| Compound | Space group | Functional | Result | experiment |
|---|---|---|---|---|
| rubidium potassium sulfide (Rb3K5S4) | P-43m | HSE06 hybrid DFT | calculated E_gap 3.09 eV | - |
| thallium aluminum oxide (TlAlO2) | R32 | r2SCAN meta-GGA | V/N 14.8 Å³/atom | TlAlO2 (R-3m): volume 14.90 Å³/atom (diffraction) |
| ScSi2O5(OH) | P-1 | r²SCAN+rVV10 | calculated E_g (direct) 5.44 eV | - |
| intermetallic ScNiZn | Pnma | DFT (PBE) | magnetic moment per atom 0.00 μB/atom | - |
| barium chromium nitride (Ba2Cr2N5) | C2/c | r2SCAN meta-GGA | formation energy per atom -0.90 eV atom⁻¹ | - |
| lutetium aluminum oxide (Lu3AlO6) | Cmc21 | DFT (PBE) | calculated E_g (direct) 4.03 eV | - |
| manganese monoxide | P-6m2 | r²SCAN+U | formation energy per atom -1.89 eV atom⁻¹ | MnO (Fm-3m): formation enthalpy -385 kJ/mol (298 K) |
| KAlSiO4 | R-3m | r²SCAN+rVV10, harmonic | r2SCAN wavenumber of the lowest Γ-point optical phonon (negative when imaginary) 95 cm⁻¹; highest Γ-point phonon frequency without LO-TO splitting (r2SCAN) 1185 cm⁻¹; lowest r2SCAN phonon frequency at zone-boundary points q = G/2 (negative if imaginary) 41 cm⁻¹; softest unstable phonon frequency calculated with the r2SCAN functional (negative, or 0 if there is none) 0 cm⁻¹; phonon cutoff frequency from r2SCAN 1262 cm⁻¹; r²SCAN mean phonon frequency 464 cm⁻¹ | - |
| Cs2TiI6 | Fm-3m | an optimally tuned hybrid (PBE-based) | tuned fraction of short-range exact exchange 41.8 %; Wannier spread Ω of the orbital used for tuning 2.63 Å² | - |
| Pt5C2O2Cl10 | P1 | r²SCAN+D4 | magnetic moment per atom 0.00 μB/atom | - |
| AlSb | F-43m | G0W0 from r²SCAN (with r²SCAN's spin-orbit coupling added) | calculated direct QP gap (G₀W₀+SOC) 2.32 eV; calculated direct QP gap minus fundamental QP gap (G_0W_0, SOC included) 0.53 eV | - |
| sodium cobalt selenide (NaCoSe) | Pmma | r2SCAN meta-GGA | D_calc 4.84 g/cm^3; formation energy ΔE_cp relative to the most competing phases 219 meV/atom; cohesive energy (E_coh) 3.31 eV atom⁻¹; density of states at the Fermi energy 0.16 per eV per atom | - |
| CoV2O6 | I4/mmm | r²SCAN+U | D_calc 1.74 g/cm^3; formation energy ΔE_cp relative to the most competing phases 39 meV/atom | - |
| intermetallic Th2W2Fe15 | R-3m | r2SCAN meta-GGA | D_calc 10.12 g/cm^3; formation energy ΔE_cp relative to the most competing phases 63 meV/atom; cohesive energy (E_coh) 5.08 eV atom⁻¹; density of states at the Fermi energy 0.75 per eV per atom | - |
| radium manganese thorium oxide (RaMn2ThO6) | P4/mmm | r2SCAN meta-GGA | formation energy per atom -2.85 eV atom⁻¹ | - |
| ZrTe5 | Cmcm | DFT (PBE) | D_calc 5.41 g/cm^3; formation energy ΔE_cp relative to the most competing phases -43 meV/atom; cohesive energy (E_coh) 3.56 eV atom⁻¹; density of states at the Fermi energy 0.031 per eV per atom | density 6.079 g/cm³ (298 K, pycnometry) |